## Ba<sub>2</sub>TiPbO<sub>6</sub> (Fm-3m)
mBEEF results
electron effective mass: 0.35 m_e

## c-BN, under biaxial strain of +0.5% in the (111) plane
GGA-PBEsol results
volume: 5.9 Å³/atom
experiment: unstrained BN (F-43m): volume 5.91 Å³/atom (diffraction)